Simulation summary

## NaNbO3 in R3m
MACE-MPA-0 (machine-learned potential) results
atomic volume: 13.1 A^3/atom
measured: NaNbO3 (Pbcm): volume 11.88 Å³/atom (diffraction)

## InGaN2 in P4/mmm, at 20 GPa
PBEsol+D3(BJ) results
remark: doubtful
N(E) within ~0.2 eV of EF: 0.068 states/eV per atom

## HfTa2Nb2N5 in I4mm, (001) plane strained biaxially by -0.75%
DFT (PBEsol) results
lattice parameter along the a axis: 3.074 Å
lattice parameter c: 22.40 Å
density: 12.50 g/cm³
nearest-neighbor distance averaged over all atoms: 2.173 Å
shortest bond length from N to its first coordination sphere: 2.142 Å
first-shell N bond distance (max.): 2.389 Å

## WReSe3Te in P3m1
DFT-LDA results
N(E) within ~0.2 eV of EF: 0.576 states/eV per atom
highest spin magnetic moment among all atomic sites: 0.003 Bohr magnetons

## SnSi7C8 in R3m, +1% biaxial strain in the (0001) plane
GFN1-xTB (tight binding) results
me*: 0.70 m0

## NaLiHg in P-6m2, cell parameters taken from NaAuHg
RPBE results
elastic-constant Debye temperature TD: 149.1 K

## Sc2SeTe2, ultrathin sheet
DFT (PBEsol) results
VBM depth below vacuum: 5.13 eV

## SnGeS2 in P4/mmm
DFT-LDA results
remark: doubtful
shear modulus (VRH average): 36.36 GPa
VRH-averaged elastic modulus E: 92.91 GPa
C11: 113.4 GPa
C12: 78.30 GPa
C13: 15.56 GPa
C33: 181.4 GPa

## BeZn2S2Se in P3m1
DFT (PBEsol) results
me*: 0.19 m0

## GaNbO4 in Cmmm
DFT (PBEsol) results
heat of formation: -2.36 eV atom⁻¹

## Sc2Ga2AlN5 in R3m
PET-OMAD-S+D3(BJ) (machine-learned potential) results
shear modulus (VRH average): 156.1 GPa
VRH-averaged elastic modulus E: 381.6 GPa
C11: 456.7 GPa
C12: 126.3 GPa
C13: 101.0 GPa
C33: 492.5 GPa

## 2H-InAs
SevenNet-l3i5 (machine-learned potential) results
minimum optical phonon frequency ω_min at the Γ point (imaginary modes negative): 48.65 1/cm

## ordered Sn0.5Ge0.5O2 in Cmmm, +3% [100] uniaxial strain
DFT (PBEsol) results
remark: without LO-TO splitting
ω_max(Γ): 754 1/cm

## AuCu3O2 in R-3m, at 2.5 GPa
HSE03 results
theoretical band gap Eg: 1.54 eV

## HfZrO4 in I-4m2
DFT (PBEsol) results
remark: doubtful
hole effective mass (harmonic mean over directions): 1.113 m0

## Li4Fe3CoSe8 in R-3m
DFT (PBEsol) results
spin polarisation in the vicinity of the Fermi level: -64.09 %
highest spin magnetic moment among all atomic sites: 0.991 Bohr magnetons

## ordered Hf0.5Zr0.5Ni3 in P-6m2
PET-OMat-S (machine-learned potential) results
C44: 65.39 GPa
VRH Poisson's ratio: 0.318
longitudinal acoustic velocity (polycrystalline average): 5.265 km/s
shear sound speed (polycrystalline): 2.722 km/s
elastic-constant Debye temperature TD: 386.4 K

## rhombohedral graphite (C) in R-3m, ε_biax = +1.5% in the (0001) plane, all other strains zero
rev-vdW-DF2 results
strain energy: 14.53 meV per atom
mean in-plane stress σ∥ (positive = tensile): 17.37 GPa

## Cr2PBr2I in Pmm2, alternating spin-up and spin-down (010) planes
rev-vdW-DF2 results
total magnetic moment per atom: 0.06 μB per atom

## RuFe6 in C2/m, -1.5% [010] uniaxial strain
PET-OMat-S (machine-learned potential) results
atomic volume: 11.9 A^3/atom

## Ga2NP in P3m1
PET-OMAD-S (machine-learned potential) results
shear modulus (VRH average): 55.02 GPa
VRH-averaged elastic modulus E: 141.2 GPa
C11: 174.9 GPa
C12: 68.32 GPa
C13: 63.61 GPa
C33: 244.2 GPa

## YSc3InN5 in Cm
PET-OMat-S+D3(BJ) (machine-learned potential) results
incompressibility: 184 GPa

## WSeS, sheet, +2.25% uniaxial strain along a shortest lattice vector
HSE06@PBE results
remark: doubtful
VBM depth below vacuum: 5.44 eV

## GaSb in Pmmn, on the lattice of AlSb
DFT-LDA results
N(E) within ~0.4 eV of EF: 0.480 states/eV per atom

## ordered Hf0.5Zr0.5GeO4 in I-4, at 5 GPa
DFT (PBE) results
lattice parameter along the a axis: 4.882 Å
lattice parameter c: 10.54 Å
density: 7.182 g/cm³
nearest-neighbor distance averaged over all atoms: 1.853 Å
shortest bond length from Ge to its first coordination sphere: 1.795 Å
first-shell Ge bond distance (max.): 1.797 Å

## ordered Mg0.5Zn0.5S0.25Te0.75 in Pmm2, cell parameters taken from Mg2Cd2STe3
HSE06@PBE results
theoretical band gap Eg: 1.75 eV

## PbSnSe2 in R-3m, +1.2% [11-20] uniaxial strain
DFT (PBEsol) results
atomic volume: 27.9 A^3/atom

## BiSb in F-43m
PBE+D3(BJ) results
atomic volume: 43.6 A^3/atom

## rutile HfO2, +3% [110] uniaxial strain
CHGNet 0.3.0 (machine-learned potential) results
atomic volume: 13.0 A^3/atom
measured: unstrained HfO2 (P21/c): volume 11.53 Å³/atom (diffraction)

## InGaPSb in P3m1, +1.5% shear strain between [1-100] and [11-20]
PET-OMAD-S (machine-learned potential) results
strain energy: 0.280 meV per atom
shearing stress (τ): 0.209 GPa

## rock-salt CdO, at 8 GPa
SCAN results
remark: doubtful: the gap is so narrow that the bands may be crossed or inverted
theoretical band gap Eg: 0.09 eV
measured: CdO (rock-salt, Fm-3m) at ambient pressure: band gap 0.8 eV (298 K, indirect)

## L12 PdCu3 in Pm-3m
MACE-MPA-0 (machine-learned potential) results
remark: without LO-TO splitting
ω_max(Γ): 226 1/cm